LDA predicts that gold dioxide [No. 63] has a volume of 12.3 Å³/atom.
PBE predicts that a sheet of TaMoSe4 (+3% uniaxial strain in its plane, at right angles to a shortest lattice vector) (remark: without LO-TO splitting) has a highest zone-center phonon of 294 cm-1.
MACE-MPA-0 (machine-learned potential) gives ordered GaP₀.₅Sb₀.₅ [No. 160] (remark: without LO-TO splitting) a highest zone-center phonon of 333 cm-1.
GW (G0W0 from PBE) predicts that ordered Ge₀.₅Si₀.₅O₂ [No. 65] has a calculated band gap of 5.55 eV.
LAK predicts that gold [No. 229] has a mean Fermi velocity of 14.84 10⁵ m/s, an elastic constant C11 of 95.58 GPa, an elastic constant C12 of 101.9 GPa and an elastic constant C44 of 34.61 GPa.
PW91 predicts that a 2D form of MnFeTe₂ (in-plane uniaxial ε = +2%, ⊥ shortest lattice translation) has a density of states within about 0.2 eV of the Fermi level of 0.598 states/eV per atom, a spin polarisation near the Fermi level of 52.37 % and a largest spin moment on one atom of 2.082 μB.
MACE-MPA-0 (machine-learned potential) predicts that NbZrSi₂O₈ [No. 82] (remark: without LO-TO splitting) has a highest zone-center phonon of 798 cm-1.
HSE06 predicts that a sheet of HfSnS2Se2 (+2% uniaxial strain in its plane, at right angles to a shortest lattice vector) (remark: doubtful) has an electron affinity of 6.12 eV.
LDA gives CsBaBr₃ [No. 62] (with the lattice vectors of CsPbBr₃) an electron effective mass of 0.70 m_e.
SevenNet-l3i5 (machine-learned potential) gives ordered In₁.₅Al₀.₅O₃ [No. 146] a bulk modulus of 164 GPa.
r2SCAN predicts that a 2D form of MnZnPCl (remark: not the ground state) has a largest spin moment on one atom of 4.397 μB.
rev-vdW-DF2 predicts that MgZnSSe [No. 160] has a formation energy of -1.11 eV/atom.
HSE06 gives ordered Sc₀.₅Al₀.₅N [No. 12] (+3% biaxial strain parallel to (001), zero out-of-plane strain) a calculated band gap of 1.89 eV.
SevenNet-0 (machine-learned potential) gives Mg₂ZnCu₃ [No. 166] a formation energy of -0.17 eV/atom.
PET-OMat-S (machine-learned potential) gives Li₂ZnTiH₈ [No. 2] (-3% [001] uniaxial strain) (remark: doubtful: it relaxed to a cell whose proportions differ from the given one's by over 8%) an energy relative to the unstrained cell of -0.344 meV/atom and a uniaxial stress, positive in tension of -0.546 GPa.
HSE06 predicts that In2SeS [P-3m1] (-4.5% biaxial strain in the (0001) plane) has a calculated band gap of 2.01 eV.
Experimentally, SbNbO4 (Pna21) at ambient pressure has a band gap of 3.1 eV (powder). PBE gives SbNbO₄ [No. 65] (under 4 GPa pressure) a calculated smallest direct gap of 0.625 eV.
PBEsol gives a 2D form of BiSbSeTe₂ (uniaxial ε = -3% along the shortest lattice translation) a calculated band gap of 0.65 eV.
PET-OMat-S (machine-learned potential) gives BaY₂MnO₅ [No. 71] (+0.8% [100] uniaxial strain) an energy relative to the unstrained cell of 0.504 meV/atom and a uniaxial stress, positive in tension of 1.323 GPa.
RPBE gives FeRuP [No. 38] (with the lattice vectors of FeCoP) a density of states within about 0.2 eV of the Fermi level of 0.756 states/eV per atom, a spin polarisation near the Fermi level of 31.12 % and a largest spin moment on one atom of 1.843 μB.
PBEsol gives In₃AuSn [No. 8] a mean distance from the Au site to its 6 nearest neighbours of 2.801 Å.
PBEsol gives CaAgZn₂ [No. 225] a density of 6.311 g/cm³, a mean distance to the nearest neighbour of 2.877 Å, a lattice constant a of 6.644 Å and a mean distance from the Ca site to its 8 nearest neighbours of 2.877 Å.
Experiment gives PdS (P42/m) at ambient pressure a volume of 17.08 Å³/atom (diffraction). PBEsol predicts that vysotskite (palladium sulfide) [No. 84] (under 6 GPa pressure) has a volume of 16.3 Å³/atom.
rigid-ion Morse (force field) predicts that monoclinic lithium zirconate (ε_biax = -3% in the (001) plane) has an energy relative to the unstrained cell of 13.20 meV/atom and a mean in-plane stress, positive in tension of -7.436 GPa.